First-principles data

Task: estimate the EAM (force field) result for Co₆Pd₂Ni (space group C2/m, No. 12).
Answer: volume per atom 12.1 Å3/atom

Task: estimate the HSE06 result for K₂InTiCl₆ (space group R3̄, No. 148).
Answer: volume per atom 30.7 Å3/atom

Q: What does r²SCAN give for K₄Sr₃CdBi₄ (space group I4̄2m, No. 121)?
A: The volume per atom is 42.9 Å3/atom.

Q: What does HSE06 give for ordered Rb₂KAs₀.₂₅P₀.₇₅ (space group Imm2, No. 44)?
A: The volume per atom is 39.3 Å3/atom.

Task: estimate the MACE-MPA-0 (machine-learned potential) result for Hf₂NiAsP (space group P6₃/mmc, No. 194).
Answer: volume per atom 16.5 Å3/atom

Q: What does PET-OMat-S+D3(BJ) (machine-learned potential) give for Cd₂ZnTe₃ (space group Cc, No. 9)?
A: The volume per atom is 32.3 Å3/atom.

Task: estimate the r²SCAN result for Ti₂V₃Al (space group Amm2, No. 38).
Answer: volume per atom 14.9 Å3/atom

Q: What does GGA-PBEsol give for HfNbIn (space group I4mm, No. 107)?
A: The volume per atom is 19.9 Å3/atom.

Task: estimate the rVV10 result for NpSe3 (space group P21/m).
Answer: volume per atom 27.7 Å3/atom

Q: What does HSE06 give for Zr2TiGeO8 (space group Cmmm)?
A: The volume per atom is 11.3 Å3/atom.

Q: What does LDA give for Sn₂Ge₅C (space group P1, No. 1)?
A: The volume per atom is 21.9 Å3/atom.

Q: What does GGA-PBEsol give for MgScZr2 (space group Pmm2)?
A: The volume per atom is 22.4 Å3/atom.

Task: estimate the HSEsol result for Y₃C (space group Immm, No. 71).
Answer: volume per atom 25.2 Å3/atom

Task: estimate the HISS+SOC result for ordered KInI₂.₅Br₀.₅ (space group P1, No. 1).
Answer: volume per atom 43.7 Å3/atom

Task: estimate the HSE06 result for CsHO (space group Pnma, No. 62).
Answer: volume per atom 19.4 Å3/atom

Q: What does r²SCAN give for BaMg2AuSi (space group Fmm2)?
A: The volume per atom is 24.4 Å3/atom.

Task: estimate the rev-vdW-DF2 result for ZrTe2 (space group P63mc).
Answer: volume per atom 30.4 Å3/atom

Task: estimate the OFR2 result for ordered NbMo₀.₅W₂.₅ (space group Immm, No. 71).
Answer: volume per atom 16.1 Å3/atom

Task: estimate the HSE06 result for CdInSbSe (space group R3m, No. 160).
Answer: volume per atom 32.2 Å3/atom

Task: estimate the GGA-PBEsol result for PoSe₃ (space group Im3̄m, No. 229).
Answer: volume per atom 25.2 Å3/atom

Q: What does GGA-PBEsol give for zircon-type ScVO₄?
A: The volume per atom is 11.6 Å3/atom.
As measured, it has a volume of 11.72 Å³/atom (diffraction).

Task: estimate the r²SCAN result for Ag2SnGeSi2P6 (space group P1).
Answer: volume per atom 21.0 Å3/atom

Q: What does GGA-PBEsol give for Tl2HgBr4 (space group C2/m)?
A: The volume per atom is 32.9 Å3/atom.

Q: What does GGA-PBEsol give for ordered MnSi₀.₂₅Ge₀.₇₅ (space group R3, No. 146)?
A: The volume per atom is 12.1 Å3/atom.